Simulation summary

Crystal, Symmetry, System, Theory, Remark, Result, experiment
HfWS2Te2, P3m1, -, rVV10, -, a-axis lattice constant 3.553 angstrom; lattice parameter c 13.34 angstrom; mass per unit volume 7.763 g/cm^3; mean nearest-neighbour distance 2.626 angstrom, -
NaCsSeO4, I-4, -, MS-B86bl, -, ΔEf -1.33 eV atom⁻¹, -
FeAuNi, I4mm, -, PBEsol, -, total magnetic moment per atom 1.14 μB/atom, -
WPtCu, P4/nmm, -, PBEsol, without LO-TO splitting, ω_max(Γ) 236 1/cm, -
LiHSe, Ama2, -, RS-DDH, -, computed bandgap energy 4.55 eV, -
Cu4SnSiS6, Cm, (001) in-plane biaxial strain of -2.4%, TASK, -, computed bandgap energy 0.88 eV, "unstrained Cu2Sn0.5Si0.5S3 (alloy, Cc): band gap 1.4 eV"
Ga4NPSbAs, I-4, -, mBJ, -, direction-averaged hole mass mh (harmonic mean) 0.346 m₀, -
PtNiSi, P4/nmm, -, r2SCAN, -, a-axis lattice constant 3.554 angstrom; lattice parameter c 6.004 angstrom; mass per unit volume 12.35 g/cm^3; mean nearest-neighbour distance 2.321 angstrom, -